Computed values

Compound & Space group & Case & Theory & Result & experiment \\
\hline
tetragonal HgCoC4N4Se4 & I-4 & - & DFT (r2SCAN) & unit-cell edge length a 11.26 Å; unit-cell parameter c 4.880 Å & a = 11.281, c = 4.621 Å (213 K, diffraction) \\
MnCoB2 & Pmc21 & - & DFT (r2SCAN) & unit-cell edge length a 2.977 Å; cell length b 3.974 Å; unit-cell parameter c 5.427 Å & - \\
orthorhombic MgB4 & Pnma & Pd_Mg center, 1 in 8 & DFT (r2SCAN) & unit-cell edge length a 5.440 Å; cell length b 4.381 Å; unit-cell parameter c 7.472 Å; average distance from the impurity site to the 5 nearest atoms 2.383 Å; relative change in mean atomic volume 0.260 % & - \\
orthorhombic Ag2ZnF5 & Cmcm & - & DFT (r2SCAN) & unit-cell edge length a 4.312 Å; cell length b 10.78 Å; unit-cell parameter c 10.61 Å; theoretical density 5.065 g/cm3; mean distance to the closest neighbouring atom 2.065 Å; minimum distance between any two atoms 1.923 Å & - \\
Ti2MnTe6 & - & As_Te center (next to 2 Mn and 1 Ti) in a sheet, 1 in 18 & DFT (r2SCAN) & unit-cell edge length a 3.787 Å; cell length b 19.51 Å; distance between the outermost atomic planes 3.476 Å; average distance from the impurity site to the 3 nearest atoms 2.509 Å; change in the in-plane area per atom -1.914 % & - \\
rhombohedral Cs3GaF6 & R-3 & Cl_F center, 1 in 24 & hybrid DFT (HSE06) & unit-cell edge length a 7.042 Å; unit-cell parameter c 16.25 Å; avg. dopant–NN distance 2.455 Å; relative change in mean atomic volume 3.980 % & - \\
NbNiSn & F-43m & - & DFT (r2SCAN) & unit-cell edge length a 5.973 Å & - \\
cubic CuNiP & F-43m & Zn_Ni center, 1 in 8 & DFT (r2SCAN) & unit-cell edge length a 5.352 Å; average distance from the impurity site to the 4 nearest atoms 2.392 Å; relative change in mean atomic volume 1.899 % & - \\
Pt2AuSn6 & P-31m & - & DFT (r2SCAN) & unit-cell edge length a 6.731 Å; unit-cell parameter c 5.746 Å; theoretical density 9.569 g/cm3; mean distance to the closest neighbouring atom 2.686 Å; minimum distance between any two atoms 2.671 Å & - \\
rhombohedral MgCu2Zn4 & R-3m & - & DFT (r2SCAN) & unit-cell edge length a 4.246 Å; unit-cell parameter c 18.60 Å; theoretical density 7.082 g/cm3; mean distance to the closest neighbouring atom 2.509 Å; minimum distance between any two atoms 2.473 Å & - \\
rhombohedral RhPd4 & R-3m & - & DFT (r2SCAN) & unit-cell edge length a 2.754 Å; unit-cell parameter c 33.49 Å & - \\
monoclinic Ta2Nb2CN3 & Cm & - & DFT (PBEsol) & unit-cell edge length a 12.11 Å; cell length b 2.983 Å; unit-cell parameter c 5.164 Å; lattice parameter β (conventional cell) 115.2 deg & - \\
zircon-type GdVO4 & - & Ba_Gd center, 1 in 6 & DFT (PBEsol) & unit-cell edge length a 7.276 Å; unit-cell parameter c 6.371 Å; average distance from the impurity site to the 8 nearest atoms 2.561 Å; relative change in mean atomic volume 3.760 % & - \\
monoclinic Y2Pd2Ga3 & C2/m & - & DFT (r2SCAN) & unit-cell edge length a 10.01 Å; cell length b 4.361 Å; unit-cell parameter c 6.619 Å & - \\
YScN2 & C2 & - & DFT (r2SCAN) & unit-cell edge length a 5.772 Å; cell length b 9.991 Å; unit-cell parameter c 5.768 Å & - \\
2H-WTe2 & - & - & r2SCAN+rVV10 & unit-cell edge length a 3.539 Å; unit-cell parameter c 14.21 Å & - \\
tetragonal CeNi2Ge2 & I4/mmm & - & DFT (PBEsol) & unit-cell edge length a 4.081 Å; unit-cell parameter c 9.652 Å; theoretical density 8.320 g/cm3; mean distance to the closest neighbouring atom 2.506 Å; minimum distance between any two atoms 2.345 Å & a = 4.15, c = 9.854 Å (polycrystal, 295 K, X-ray powder diffraction) \\
tetragonal BaAu2Ga2 & P4/nmm & - & DFT (r2SCAN) & unit-cell edge length a 4.689 Å; unit-cell parameter c 10.38 Å & - \\
ilmenite-type ZnSiO3 & - & In_Zn center, 1 in 8 & DFT (r2SCAN) & unit-cell edge length a 4.773 Å; unit-cell parameter c 14.16 Å; average distance from the impurity site to the 3 nearest atoms 2.122 Å; relative change in mean atomic volume 3.874 % & - \\
orthorhombic Cd2ZnO3 & Imm2 & - & hybrid DFT (HSE06) & unit-cell edge length a 3.438 Å; cell length b 10.43 Å; unit-cell parameter c 4.922 Å & - \\
Cd5Hg3Se2Te6 & Pmm2 & - & DFT (r2SCAN) & unit-cell edge length a 4.583 Å; cell length b 18.37 Å; unit-cell parameter c 6.414 Å & - \\
tetragonal Mg4NbPd5 & P4/mmm & - & DFT (r2SCAN) & unit-cell edge length a 2.982 Å; unit-cell parameter c 17.68 Å & - \\
monoclinic LaTiO3 & C2/m & - & DFT (r2SCAN) & unit-cell edge length a 13.19 Å; cell length b 3.883 Å; unit-cell parameter c 5.897 Å; theoretical density 5.169 g/cm3; mean distance to the closest neighbouring atom 2.023 Å; lattice parameter β (conventional cell) 92.76 deg & - \\
hexagonal Ni2Si3 & P63/mmc & Pt_Ni center, 1 in 12 & DFT (r2SCAN) & unit-cell edge length a 3.677 Å; unit-cell parameter c 11.18 Å; average distance from the impurity site to the 8 nearest atoms 2.479 Å; relative change in mean atomic volume 2.041 % & - \\